First-principles data

With DFT-r2SCAN, we obtain for Ag2 O8 Sr5 (I4/mmm, No. 139) a formation energy of -2.12 eV/atom.

With Meep, on PBEsol, we obtain for O4 Pb1 Pd2 (I4_1/a, No. 88) (gap: HSE06) a mask's difference in best focus between two pitches of 6.0 nm and a contrast of the mask's dense lines of 98.4 %.

With DFT-r2SCAN, we obtain for tetragonal Nb5Ge3 a bulk modulus of 190 GPa.

Calculations on anorpiment (As2S3) (P-1) with r2SCAN+rVV10 yield a formation energy of -0.17 eV/atom. In experiments on As2S3 (α, orpiment, P21/c), the formation enthalpy is -85.8 kJ/mol (298.15 K).

Calculations on AlCrO3 (R-3) with DFT-r2SCAN yield a magnetic moment of 0.00 μB/atom.

Calculations on Ga1 I1 S1 (I4_1/a, No. 88) with r2SCAN+rVV10 yield a volume of 30.6 Å³/atom.

With r2SCAN+rVV10, we obtain for BeCdPb2As4 (I-42m) a shear modulus of 28 GPa and a Young's modulus of 72 GPa.

Calculations on the (10-14) surface of N2 Sc1 Ta1 (R-3m, No. 166) with DFT-r2SCAN yield a surface energy of 1.48 J/m2.

Calculations on As3 Ca1 Co1 O12 Ti1 (R3c, No. 161) with r2SCAN+U yield a magnetic moment of 0.00 μB/atom.

Calculations on Nb1 O6 Sr2 Tm1 (Imm2, No. 44) (gap: HSE06, wavelength: 193, thickness: 500) with r2SCAN with independent particles and HSE06's gap, where absorption reaches 1 per μm (remark: 0.36 eV above the gap) yield a photon energy at which absorption reaches 1 per μm of 4.90 eV.

With r2SCAN+U, we obtain for O12 Sn1 V6 (R-3, No. 148) a formation energy of -2.37 eV/atom.

Calculations on the (001) surface of B1 Fe2 Ni1 (Pnma, No. 62) with DFT-r2SCAN yield a surface energy of 2.45 J/m2.

With r2SCAN, Reuss's bound at 300 K, we obtain for B1 Pd2 (Pnnm, No. 58) a Reuss bulk modulus at 300 K by r2SCAN of 173.8 GPa.

Calculations on Ca1 Ga1 Pt1 (Pnma, No. 62) with DFT-r2SCAN yield a formation energy of -0.99 eV/atom.

With DFT-r2SCAN, we obtain for the (112) surface of Mg1 Sn2 Sr1 Zn1 (P4/nmm, No. 129) a work function of 3.91 eV.

Calculations on Co1 Mg2 Nb2 O8 (C2/c, No. 15) with r2SCAN+U (remark: the magnetic order is undecided) yield a magnetic moment of 0.23 μB/atom.

Calculations on Gd3 O24 Y13 (P1, No. 1) with DFT-r2SCAN yield a formation energy of -3.84 eV/atom.

With DFT-r2SCAN, we obtain for Tb2MgTiO6 (P21/c) a density of 7.12 g/cm³ and an energy above competing phases of -8 meV/atom.

With r2SCAN0, we obtain for Cd2 Cu1 F5 (Cmcm, No. 63) a calculated least direct gap of 2.75 eV, a density of 5.20 g/cm³ and an energy above competing phases of 232 meV/atom.

With DFT-r2SCAN, we obtain for beta-silicon nitride (P6_3/m, No. 176) an electronic permittivity by r2SCAN of 4.00. In the lab, it shows an electronic permittivity of 4.

With Meep, on r2SCAN, we obtain for N10 Sc5 Zr4 (C2/m, No. 12) a wire-grid extinction ratio at 248 nm of 30.6 dB and a wire-grid transmittance at 248 nm of 46 %.

With the Wannier-Mott model (on r2SCAN's masses and permittivity), we obtain for rubidium hexahydroxostannate (Rb2Sn(OH)6) (R-3, No. 148) a binding energy of the exciton by the Wannier-Mott model of 0.726 eV and a radius of the exciton by the Wannier-Mott model of 3.7 Å.

With DFT-r2SCAN, we obtain for Pt2 Sn2 Sr3 (Pbcm, No. 57) a magnetic moment of 0.00 μB/atom.

With r2SCANh, we obtain for BaY2(SeO3)4 (P-1) a calculated least direct gap of 5.65 eV, a density of 4.12 g/cm³ and an energy above competing phases of 29 meV/atom.